{"formula": "La₄Zn₂O", "sg": "No. 227", "xc": "DFT-r2SCAN", "K_0 [GPa]": 56}
{"formula": "Sr₃Cd₄Sn₄", "sg": "No. 71", "xc": "DFT-r2SCAN", "K_0 [GPa]": 45}
{"formula": "Zr₂TiSi₂", "sg": "No. 127", "xc": "DFT-r2SCAN", "K_0 [GPa]": 140}
{"formula": "LuAg₄", "sg": "No. 87", "xc": "DFT-r2SCAN", "K_0 [GPa]": 98}
{"formula": "Zr₃ZnN", "sg": "No. 63", "xc": "DFT-r2SCAN", "K_0 [GPa]": 141}
{"formula": "BaGa2GeS6", "sg": "P1", "xc": "DFT-r2SCAN", "K_0 [GPa]": 33}
{"formula": "TiFe2Al5", "sg": "I4/mmm", "xc": "DFT-r2SCAN", "K_0 [GPa]": 124}
{"formula": "SmAsO4", "sg": "I41/amd", "xc": "DFT-r2SCAN", "K_0 [GPa]": 135}
{"formula": "α-AgGaO₂", "xc": "DFT-r2SCAN", "K_0 [GPa]": 160, "measured": "bulk modulus = 172 GPa (delafossite, powder, high-pressure X-ray diffraction)"}
{"formula": "Ti₆Ga₂N", "sg": "No. 164", "xc": "DFT-r2SCAN", "K_0 [GPa]": 139}
{"formula": "SrCu₂Ga", "sg": "No. 166", "xc": "r²SCAN+rVV10", "K_0 [GPa]": 63}
{"formula": "Ba2ZnP2", "sg": "Ibam", "xc": "r²SCAN+rVV10", "K_0 [GPa]": 47}
{"formula": "MgTi₄Co₅", "sg": "No. 166", "xc": "r²SCAN+rVV10", "K_0 [GPa]": 153}
{"formula": "Ti₅In", "sg": "No. 65", "xc": "DFT-r2SCAN", "K_0 [GPa]": 108}
{"formula": "Cs8CuAu8I16Br7", "sg": "P1", "xc": "r²SCAN+rVV10", "K_0 [GPa]": 15}
{"formula": "CsHg₃", "sg": "No. 194", "xc": "r²SCAN+rVV10", "K_0 [GPa]": 15}